Computed values

Formula	Symmetry	Case	Method	Remark	Result	experiment
ordered Sn0.5Ge0.5	I-4m2	-	DFT (r2SCAN)	-	volume 23.0 A^3/atom	-
In3Al2GaSe4Te2	-	2D slab, uniaxial Δa/a0 = +3%, with a the shortest lattice vector	GLLB-SC	-	electron effective mass m* 0.26 m_e	-
Ba2SnO4	I4/mmm	-	DFT (LDA)	-	calculated bandgap 2.34 eV	-
Hg3S2Se	Cm	-	vdW-DF2	-	E_form -0.27 eV atom⁻¹	-
ordered Al0.2Sc0.8N	R-3m	+2% biaxial strain in (0001), no Poisson relaxation	PET-OMat-S (machine-learned potential)	-	E(ε) − E(0) 13.44 meV per atom; avg. in-plane stress (+ = tension) 9.502 GPa	-
SbNbP2Cl2	P-6m2	-	PBE+D3(BJ)	-	volume 23.7 A^3/atom	-
ordered Rb1.5K1.5CuO	P-4m2	-	DFT (PBEsol)	-	calculated bandgap 0.24 eV	-
hexagonal Pr2O3	-	biaxially strained by +1% in the (10-10) plane	MACE-MPA-0 (machine-learned potential)	-	E(ε) − E(0) 1.114 meV per atom; avg. in-plane stress (+ = tension) 1.095 GPa	-
ordered InP0.5Sb0.5	P-4m2	-	PET-OMAD-S (machine-learned potential)	-	volume 29.7 A^3/atom	-
Sr2CaTa3O9	Cmmm	-	DFT (LDA)	-	E_form -3.26 eV atom⁻¹	-
RbCa4AsO3	P-6m2	+0.8% uniaxial strain along [0001]	DFT (PBE)	-	volume 25.2 A^3/atom	-
SO2	P41212	-	r2SCAN+D3(BJ)	-	electron effective mass m* 3.47 m_e	-
TaW2Mo	P2/m	+2% strain applied along the [010] axis	DFT (PBEsol)	-	distance from molybdenum to the furthest atom in its first coordination sphere 2.773 Å; average lateral strain -0.588 %	-
TaNb2VO10	Pm	-	PET-OMat-S (machine-learned potential)	doubtful: it relaxed to a cell whose proportions differ from the given one's by over 8%; without LO-TO splitting	highest-frequency Γ mode without LO–TO splitting 977 cm⁻¹	-
Ni3Fe	Fm-3m	-	DFT (r2SCAN)	-	mean Fermi speed 2.618 10⁵ m/s; maximum atom-resolved spin moment 3.097 μ_B	Ni3Fe (Pm-3m): ordered moment = 2.75 μB (for Fe, neutron diffraction)
Pb	Fm-3m	-	DFT (PBEsol)	-	volume 30.0 A^3/atom	volume = 30.33 Å³/atom (diffraction)